Calculated properties

- Heusler TaNi2Al: DFT (PBEsol) formation energy -0.48 eV/atom
- orthorhombic Ag3CuAu2Sn2 (Amm2, No. 38): DFT (r2SCAN) formation energy 0.03 eV/atom
- tetragonal TiTaWAg (P4mm, No. 99): vdW-DF2 formation energy 0.10 eV/atom
- tetragonal TaPdNi2Ge2 (P4mm, No. 99): PBEsol+SOC near-Fermi-level density of states (DOS, window half-width ≈ 0.2 eV) 0.788 states/eV per atom, largest on-site spin moment 0.093 Bohr magnetons, maximum absolute site-resolved orbital moment m_orb 0.016 Bohr magnetons
- Pb3SeTe2 (Immm), +2% biaxial strain in the (001) plane: SevenNet-l3i5 (machine-learned potential) volume 34.4 Å³ per atom
- rhombohedral CdSn2As2 (R-3m, No. 166), +1.5% shear, axes [11-20] and [1-100]: DFT (PBEsol) wavenumber of the lowest-lying optical phonon at the Brillouin zone centre (negative if imaginary) 62.63 cm^-1
- hexagonal Ti4AuSiC2 (P-6m2, No. 187): DFT (LDA) volume 12.8 Å³ per atom
- Ga2NP (R3m), +1.5% biaxial strain in the (0001) plane: SevenNet-0 (machine-learned potential) ΔE vs. the undeformed cell 2.933 meV/atom, direction-averaged in-plane stress σ_ip (positive for tension) 1.902 GPa
- trigonal Ti2V3S4Se6 (P3m1, No. 156): rVV10 formation energy -0.95 eV/atom
- delafossite silver aluminate (R-3m, No. 166): r²SCAN0 theoretical band gap 3.88 eV; vs experiment: band gap 3.2 eV (3-layer polytype, powder, diffuse reflectance)
- hexagonal Sr2AuGa3 (P-6m2, No. 187): SevenNet-0 (machine-learned potential) elastic constant C44 9.42 GPa, polycrystalline Poisson's ratio ν (Hill average) 0.365, speed of sound (longitudinal, polycrystalline) 2.663 km s⁻¹, transverse sound velocity v_t of the polycrystalline aggregate 1.227 km s⁻¹, θ_D from elastic constants 138.1 K
- monoclinic Cs2KLa3Te6 (C2/m, No. 12): DFT (PBEsol) (remark: without LO-TO splitting) highest phonon wavenumber at q = 0 (without LO–TO splitting) 141 cm^-1